When TiN (at 12 gigapascals) is calculated with GGA-PBEsol, the volume per atom is 9.0 Å³/atom. In the lab, TiN (Fm-3m) at ambient pressure shows a volume of 9.51 Å³/atom (diffraction).
When Cu2Ru2AsSb (#99) is calculated with GGA-PBE, the volume per atom is 16.5 Å³/atom.
When SrCaHfTiO6 (#216) is calculated with GGA-PBEsol, the volume per atom is 12.5 Å³/atom.
When SnSiO4 (#65) (at 8 gigapascals) is calculated with r2SCAN+rVV10, the volume per atom is 9.5 Å³/atom.
When Ge2BiAsTe5 (#156) is calculated with optB88-vdW, the volume per atom is 30.9 Å³/atom.
When K2VPO6 (#225) (at 9 gigapascals) is calculated with GGA-PBE, the volume per atom is 9.7 Å³/atom. Experiment gives K2VPO6 (P21/c) at ambient pressure a volume of 16.20 Å³/atom (296 K, diffraction).
We ran GGA-PBEsol on MgBe2H6 (#21) and found that its volume per atom is 9.5 Å³/atom.
We ran PET-MAD-S 1.6 (machine-learned potential) on HfTaZr2Si4 (Pmmm) and found that its volume per atom is 17.5 Å³/atom.